TiTe₃ (P4/mmm), constrained to the SnTe₃ lattice; PBEsol (remark: doubtful); mean Fermi speed: 3.831 10⁵ m/s
CoNi₅ (Cmmm); PBEsol; net magnetic moment μ: 0.80 μ_B/atom
Zr3CrAl3Si2 (P-62m); PBEsol; compression modulus: 135 GPa
Ni₂PdSn₂ (P3m1), (0001) plane strained biaxially by +1%; HSE06; theoretical E_g: 0.00 eV
Be₂AsN₃ (Cmc2₁); PBEsol; hole effective mass m_h* harmonically averaged over directions: 0.803 m0
4H-SiC, initial space group P63mc, form 1; SevenNet-l3i5 (machine-learned potential); volume per atom: 10.5 Å³ per atom [measured: SiC (R3m): volume = 10.33 Å³/atom (diffraction)]
NaBiAg₂Cl₆ (R3), P = 6 GPa; HSE06; theoretical lowest direct bandgap: 4.357 eV; hole effective mass m_h* harmonically averaged over directions: 2.603 m0
Na2ThSb2 (P-3m1), +0.75% shear strain between [1-100] and [11-20]; HSE06 (remark: doubtful); average electron effective mass: 0.55 m0
Ga₅Al₂P₄Sb₃ (R3m); PBEsol; volume per atom: 23.8 Å³ per atom
VFeRhPt (Pmmm), P = 12 GPa; LDA (remark: doubtful); volume per atom: 12.0 Å³ per atom
BiMoN₂ (R3̄m); PBEsol+DMFT; theoretical E_g: 0.00 eV
RuSiO₄ (Cmmm); LDA (VWN); electronic density of states near the Fermi level (within about 0.2 eV): 0.396 states/eV per atom
Ag₉Li (Pmmm); LDA (remark: doubtful: it includes the strain energy of another functional's geometry); enthalpy of formation: -0.02 eV atom⁻¹
In₂Ga₂S₅Se (C2); r2SCAN; v_t (polycrystal): 2.305 km/s; θ_D^el: 281.1 K
Co₃Si₂ (P4/mmm), constrained to the Co₃Al₂ lattice; PBEsol; net magnetic moment μ: 0.54 μ_B/atom
C₈H₂Cl₄O₄ (C2/m), P = 4.5 GPa; r²SCAN+D3(BJ); theoretical E_g: 3.43 eV
AlN (Fm-3m), -1.5% uniaxial strain along [001]; MN12-L; hole effective mass m_h* harmonically averaged over directions: 0.643 m0
RuRh₃Al₄ (P4/mmm); optPBE-vdW; enthalpy of formation: -1.01 eV atom⁻¹
Na₂La₂SbCl₅ (I4/mmm), P = 1 GPa; revPBE0; theoretical E_g: 1.03 eV
TiAuGa (P6̄m2); OFR2; volume per atom: 16.0 Å³ per atom
Ba2OHI (P-1), P-1 order with 57% unlike pairs; PBEsol (remark: doubtful: it relaxed to a cell whose proportions differ from the given one's by over 8%); theoretical E_g: 2.89 eV
PdCoO₂ delafossite, -2% strain applied along the [0001] axis; HSE06; theoretical E_g: 0.00 eV [measured: unstrained PdCoO2 (R-3m): band gap = 0 eV (a metal, no gap)]
BaSrAu₂S₂H₂ (P4mm); r2SCAN; ρ_calc: 7.277 g/cm^3; average nearest-neighbor distance: 2.613 angstrom; cell length a: 4.168 angstrom; lattice constant c: 8.998 angstrom; average distance from the H site to its 8 nearest neighbors: 2.755 angstrom
HfCrRuAl (F4̄3m); PBEsol; lowest Γ-point phonon frequency excluding acoustic modes (imaginary reported as negative): 195.3 cm⁻¹